DFT results

We ran r2SCAN+rVV10 on cubic SrTiO3 (Pm-3m) (uniaxial strain ∥ [110]: +1%) (remark: without LO-TO splitting) and found that its ω_max(Γ) is 543 cm^-1. In the lab, unstrained SrTiO3 (cubic perovskite, Pm-3m) shows a highest zone-centre phonon of 546 cm⁻¹ (earlier experimental reports). When YInGa2O6 (P-3m1) is calculated with SevenNet-l3i5+D3(BJ) (machine-learned potential) (remark: without LO-TO splitting), the ω_max(Γ) is 652 cm^-1. We ran GGA-PBEsol on double perovskite Cs2NaInCl6 (remark: without LO-TO splitting) and found that its ω_max(Γ) is 285 cm^-1. When it is measured, the highest zone-centre phonon is 292 cm⁻¹ (powder, Raman spectroscopy). We ran PET-MAD-S 1.6 (machine-learned potential) on CdHgZnS3 (P3m1) (+1% biaxial strain in the (0001) plane) (remark: without LO-TO splitting) and found that its ω_max(Γ) is 320 cm^-1.